First-principles data

Measurements on Sn (I41/amd) find a volume of 27.05 Å³/atom (diffraction). According to GGA-PBEsol, Sn (tin) (space group I4/mmm, #139) has a volume per atom of 39.1 Å³/atom. Experimentally, ZnGeAs2 (I-42d) has a volume of 22.40 Å³/atom (diffraction). At the GGA-PBE level, chalcopyrite zinc germanium arsenide shows a volume per atom of 23.7 Å³/atom. In the lab, SnSe2 (P-3m1) shows a volume of 25.73 Å³/atom (diffraction). At the PBE+D3 level, 1T-tin diselenide shows a volume per atom of 26.9 Å³/atom. Experimentally, KO3Br (R3m) has a volume of 16.95 Å³/atom (diffraction). According to r²SCAN, KO3Br (space group R3m, #160) has a volume per atom of 16.9 Å³/atom. When GaTe (C2/m) is measured, the volume is 29.94 Å³/atom (diffraction). At the optB88-vdW level, GaTe (gallium telluride) (space group R3m, #160) shows a volume per atom of 31.9 Å³/atom. At the GGA-PBE level, SnSi2Ge3 (space group C2, #5) shows a volume per atom of 24.5 Å³/atom. At the GGA-PBEsol level, Ti3MoN2 (space group Imm2, #44) shows a volume per atom of 12.2 Å³/atom. According to GGA-PBEsol, ZrGeSi2N4O2 (space group P1) has a volume per atom of 13.7 Å³/atom. According to GGA-PBEsol, Hf5SnC6 (space group P-62m, #189) has a volume per atom of 14.7 Å³/atom. According to r²SCAN, Cd2Hg6SSeTe6 (space group Pm) has a volume per atom of 33.4 Å³/atom. At the MACE-MPA-0 (machine-learned potential) level, PtCu5 (space group Cmmm, #65) shows a volume per atom of 12.7 Å³/atom. According to SevenNet-l3i5 (machine-learned potential), Hf3NbN4 (space group Pm-3m) has a volume per atom of 11.5 Å³/atom.